Calculated properties

According to PBEsol, the (11-20) surface of CdMgSSe [R3m] (4.2 Å film) has an electron affinity of 3.6 eV.
According to LDA, a (111)-cut slab of Mg2Si (approximately 15 Å thick, with Ca on the outermost Mg sites) has an electron affinity of 0.4 eV.
According to PBE+D3(BJ), 2H-SiC(11-20) surface [P6_3mc] (H-passivated thin film, t = 10.8 Å) has an electron affinity of 2.2 eV.
At the PBE+D3(BJ) level, an isolated sheet of trigonal In2SeS [P-3m1] (1 monolayer) (remark: doubtful) shows an electron affinity of 4.6 eV.
According to RPBE, the (010) surface of YTaO4 [P21/c] (4.9 Å film) has an electron affinity of 3.0 eV.
At the HSE06@PBE level, trigonal BaNa2S2(11-20) surface [P-3m1] (13.6 Å thin film) shows an electron affinity of 1.7 eV.
At the HSE06 level, a sheet of CrCl3 shows an electron affinity of 4.7 eV.
According to r2SCAN, a sheet of MoW3S4Te4 (remark: doubtful) has an electron affinity of 4.7 eV.
At the optB88-vdW level, a Zr atom occupying a Hf lattice site in a sheet of SnGeHf2O6 (sublattice concentration 1/6) (remark: doubtful) shows an electron affinity of 2.7 eV.
According to PBEsol, tetragonal NbN(110) surface [I4_1md] (7.1 Å thin film) has an electron affinity of 2.8 eV.
According to PBE, tetragonal CdZnTe2(110) surface [I-42d] (11.1 Å thin film) has an electron affinity of 3.8 eV.
In experiments on BN (cubic, F-43m), the electron affinity is -0.3 eV. At the rev-vdW-DF2 level, an isolated sheet of rhombohedral BN (4L) (remark: doubtful) shows an electron affinity of 2.0 eV.
According to PBEsol, monoclinic InGa3As4(010) surface [Cm] (4.1 Å thin film) has an electron affinity of 3.6 eV.
Experimentally, ZrO2 (phase not stated) has an electron affinity of 2.07 eV. According to HSE06@PBE, monoclinic ZrO2(010) surface [P2_1/c] (7.9 Å thin film) has an electron affinity of 1.3 eV.
In the lab, BeO (P63mc) shows an electron affinity of 1.5 eV. According to revTPSS, the (10-10) surface plane of bromellite (BeO) (9.3 Å thin film) has an electron affinity of 1.2 eV.
At the PBEsol+D3(BJ) level, an isolated sheet of rhombohedral BiSbSe3 [R3m] (1 monolayer) shows an electron affinity of 4.8 eV.
According to HSE06@PBE, an isolated sheet of rhombohedral GaS [R-3m] (1 monolayer) has an electron affinity of 3.3 eV.
Experiment gives the (100) surface of Ga2O3 (C2/m) an electron affinity of 4 eV (single crystal, (100) face, photoemission spectroscopy). According to PBE, β-Ga2O3(100) surface [C2/m] (17.9 Å thin film) has an electron affinity of 4.8 eV.
According to PBE+D3, trigonal TlAlPAs(11-20) surface [P3m1] (4.1 Å thin film) has an electron affinity of 3.9 eV.
At the PBE0@PBE level, an isolated sheet of rhombohedral HfZr2Se6 [R-3] (1 monolayer) shows an electron affinity of 4.4 eV.
According to PBE0@PBE, a sheet of W2S3Se [C2/m] (2 layers) has an electron affinity of 3.5 eV.
At the PBE level, rhombohedral InBP2(11-20) surface [R3m] (3.6 Å thin film) shows an electron affinity of 4.2 eV.
In the lab, the (110) surface of GaP (F-43m) shows an electron affinity of 3.45 eV (single crystal, (110) face, cleaved surface, approximate preliminary value, photoemission). According to PBE0@PBE, the (110) surface of zinc-blende GaP [F-43m] (7.8 Å film) has an electron affinity of 3.5 eV.
At the RPBE level, an isolated sheet of Al5GaSe3S3 (remark: doubtful) shows an electron affinity of 3.6 eV.
At the LDA level, the (010) surface of monoclinic Cu2GeS3 [Cc] (11.1 Å film) shows an electron affinity of 4.8 eV.
According to PBEsol+D3, orthorhombic Ga3P2As(100) surface [Imm2] (7.8 Å thin film) has an electron affinity of 4.1 eV.
According to LDA, monoclinic GeSi2N4(010) surface [P2_1/m] (7.4 Å thin film) has an electron affinity of 5.0 eV.
According to PBEsol+D3(BJ), chalcopyrite MgSiAs2(110) surface (6.3 Å thin film) has an electron affinity of 4.7 eV.
At the HSE06@PBE level, orthorhombic InAl2P2As(100) surface [Imm2] (4.0 Å thin film) shows an electron affinity of 3.4 eV.
At the PBE level, monoclinic CdHgZnTe3(010) surface [Cm] (4.6 Å thin film) shows an electron affinity of 3.6 eV.
According to PBEsol, B4 MgSe(10-10) surface (3.7 Å thin film) has an electron affinity of 3.1 eV.
According to HSE06, the (110) surface of CuAlTe2 [I-42d] (6.4 Å film) has an electron affinity of 4.9 eV.